Simulation summary

Q: What does PET-OMAD-S (machine-learned potential) give for Mo2 Nb1 in P-3m1, #164?
A: The isotropic shear modulus μ (Hill approximation) is 75.15 GPa, the Hill Young's modulus EH is 202.7 GPa, the C11 is 321.0 GPa, the C12 is 166.0 GPa, the C13 is 187.7 GPa and the C33 is 289.3 GPa.

Q: What does LDA give for delta-tungsten carbide (under 7.5 GPa)?
A: The density of states N(E) averaged over approximately EF ± 0.2 eV is 0.147 states/eV per atom, the polarization-averaged intraband plasma energy is 3.508 eV, the intraband plasma energy for polarisation parallel to the basal plane is 3.569 eV, the unscreened plasma frequency along c is 3.383 eV, the direction-averaged ρλ is 23.15 10⁻¹⁶ Ω m² and the basal-plane ρλ is 21.86 10⁻¹⁶ Ω m².

Task: estimate the PBEsol result for NaCl-type lithium bromide.
Answer: calculated minimum direct band gap 4.998 eV
Experimentally, LiBr (Fm-3m) has a band gap of 7.6 eV (NaCl structure).

Task: estimate the PBEsol result for wurtzite indium phosphide in P6_3mc, #186.
Answer: density 4.770 g/cm^3, average nearest-neighbor distance 2.543 Å, a 4.149 Å, lattice parameter c 6.810 Å and mean bond length between the P site and its 4 nearest neighbours 2.545 Å
Experiment gives InP (P63mc) a = 4.142, c = 6.801 Å (nanostructure, X-ray diffraction). Experiment gives InP (cubic, F-43m) a density of 4.79 g/cm³.

Q: What does PBEsol give for rock-salt indium antimonide?
A: The cell volume per atom is 27.5 A^3/atom.
Experimentally, InSb (F-43m) has a volume of 33.98 Å³/atom (diffraction).

Q: What does PET-OMAD-S (machine-learned potential) give for Hf1 N4 Nb1 Ti2 in P-6m2, #187?
A: The cell volume per atom is 10.1 A^3/atom.

Q: What does HSE06 give for ordered In0.5Ga0.5N in P-4m2, #115?
A: The calculated minimum direct band gap is 1.441 eV.
Measurements on In0.5Ga0.5N (alloy, wurtzite, P63mc) find a band gap of 1.75 eV (film, 295 K, optical absorption).

Task: estimate the rev-vdW-DF2 result for boron nitride in P6_3/mmc, #194.
Answer: E − EZB 1770 meV atom⁻¹

Task: estimate the r²SCAN result for body-centered cubic molybdenum (under biaxial strain of +0.8% in the (001) plane).
Answer: density of states N(E) averaged over approximately EF ± 0.2 eV 0.569 states/eV per atom, average band velocity magnitude at EF 8.192 10⁵ m/s, polarization-averaged intraband plasma energy 8.538 eV, intraband plasma energy for polarisation parallel to the basal plane 8.524 eV, unscreened plasma frequency along c 8.567 eV and direction-averaged ρλ 6.344 10⁻¹⁶ Ω m²
As measured, Mo (Im-3m) has a product of resistivity and mean free path of 6.2 10⁻¹⁶ Ω m² (film, 295 K, by Fuchs' model, Fuchs-Sondheimer fit of resistivity against thickness). As measured, unstrained Mo (Im-3m) has a plasma energy of 7.5 eV, a plasma energy of 7.46 eV (Drude fit by eye to infrared optical constants) and a plasma energy of 7.46 eV (by Drude fit to optical constants).

Task: estimate the HSE06 result for ordered Ge0.5Si0.5C in P-6m2, #187 (uniaxial [1-100] strain of -2%).
Answer: calculated minimum direct band gap 2.342 eV

Task: estimate the HSE06 result for KO3Cl phase II in R3m, #160.
Answer: calculated band gap Eg 6.69 eV
Experiment gives KO3Cl (P21/m) a band gap of 8.0 eV (reflection and photoemission yield spectra).

Task: estimate the LDA result for antiperovskite Ni3InN.
Answer: density of states N(E) averaged over approximately EF ± 0.2 eV 0.371 states/eV per atom

Task: estimate the PET-OMAD-S (machine-learned potential) result for C15 ZrV2 in Fd-3m, #227.
Answer: lowest optical-branch frequency at the BZ center (negative for an imaginary mode) 132.5 cm^-1

Task: estimate the PET-MAD-S 1.6 (machine-learned potential) result for Mo3 Nb1 in Cmmm, #65.
Answer: isotropic shear modulus μ (Hill approximation) 83.65 GPa, Hill Young's modulus EH 214.6 GPa, ν_VRH 0.283, polycrystalline P-wave velocity 5.334 km s⁻¹, polycrystalline shear wave velocity 2.936 km s⁻¹ and θD^el 384.3 K

Task: estimate the PET-OMat-S (machine-learned potential) result for Ga3BP4 in P-43m (remark: doubtful).
Answer: average κL at 300 K 41.47 W/m-K and isotropic average of the lattice thermal conductivity tensor at 300 K in the absence of isotopic disorder 43.90 W/m-K

Task: estimate the PBE0@PBE result for tetragonal silver indium sulfide.
Answer: calculated minimum direct band gap 2.079 eV
Experimentally, it has a band gap of 1.9 eV (chalcopyrite, 298 K, low-temperature form).